DFT results

Formula; Space group; Case; Theory; Remark; Result; experiment
RuIrNi2Si8; P4/mmm; -; mBEEF; -; V/N 13.8 Å³ per atom; -
SrAg2SiS4; No. 23; -; r2SCAN; -; "directional harmonic mean hole mass ⟨1/mh*⟩⁻¹ 0.426 m_e; VRH shear modulus G 19.63 GPa; aggregate Young's modulus Y (VRH) 52.23 GPa; Hill-averaged Poisson ratio 0.330; polycrystalline longitudinal elastic wave velocity vl 4.226 km s⁻¹"; -
Zn2Hf2S5O; P1; -; PBEsol; -; incompressibility 62 GPa; -
BaMgSbF; No. 129; -; HSE06; -; theoretical lowest direct band-gap energy E_dir 1.757 eV; -
ZrRuSi; Pnma; -; PET-OMAD-S (machine-learned potential); -; "VRH shear modulus G 73.01 GPa; aggregate Young's modulus Y (VRH) 192.5 GPa; Hill-averaged Poisson ratio 0.318; polycrystalline longitudinal elastic wave velocity vl 5.952 km s⁻¹; transverse elastic wave velocity in the polycrystal 3.074 km s⁻¹; elastic-constant Debye temperature TD 408.4 K"; -
trititanium tetranitride; No. 166; -; PET-OMAD-S (machine-learned potential); -; incompressibility 227 GPa; Ti3N4 (I-43d): bulk modulus = 290 GPa (X-ray P-V equation of state in a diamond anvil cell)
Zr3Au; P4/mmm; on the lattice of Nb3Au; r2SCAN; -; "in-plane ρ0 × λ (⊥ c) 6.485 10⁻¹⁶ Ω m²; out-of-plane (c-axis) ρλ product 9.721 10⁻¹⁶ Ω m²"; -
Sc2ZnSiO6; R3; -; LDA+U; doubtful; directional harmonic mean hole mass ⟨1/mh*⟩⁻¹ 1.507 m_e; -
Co4CuAgAl2; Cmmm; +4.5% biaxial strain in the (001) plane; LDA; -; "D(E) averaged from about 0.2 eV below to about 0.2 eV above EF 1.525 states/eV per atom; spin polarization near the Fermi level -77.50 %; maximum spin magnetic moment on a single atom 1.167 Bohr magnetons"; -
magnesium aluminium oxide spinel; -; under uniaxial strain of -0.8% in the [110] direction; PBEsol; without LO-TO splitting; maximum zone-center phonon frequency (no LO-TO splitting) 749 cm⁻¹; unstrained MgAl2O4 (cubic spinel, Fd-3m): highest zone-centre phonon = 768 cm⁻¹ (single crystal, confocal Raman)
NH4I; No. 44; in the NH4At lattice; r2SCAN; -; "lowest zone-centre optic mode frequency (negative when imaginary) -106.9 cm⁻¹; direction-averaged optical dielectric constant 2.678; polarization-averaged long-wavelength refractive index 1.636"; unstrained NH4I (Fm-3m): refractive index = 1.703 (single crystal, at 589 nm, 298 K)
BaLaCu2Bi2; P-3m1; -; SevenNet-0 (machine-learned potential); -; V/N 28.8 Å³ per atom; -
VZn2Al; No. 123; in the NbZn2Al lattice; PET-OMAD-S (machine-learned potential); -; lowest zone-centre optic mode frequency (negative when imaginary) 144.3 cm⁻¹; -
cubic BaFeO3; -; biaxially strained by -1.2% in the (111) plane; r²SCAN-L; -; net magnetization 0.71 μB per atom; unstrained BaFeO3 (cubic perovskite, Pm-3m): saturation moment per atom = 0.7 μB (powder, in a saturating field, magnetisation)
Al2TeSSe; No. 9; in the Ga2TeSSe lattice; WC; -; theoretical lowest direct band-gap energy E_dir 2.399 eV; -
Mo2CoP; No. 38; in the Ta2CoP lattice; vdW-DF-cx; -; "D(E) averaged from about 0.2 eV below to about 0.2 eV above EF 0.418 states/eV per atom; Fermi-surface average of vF 2.275 10⁵ m/s"; -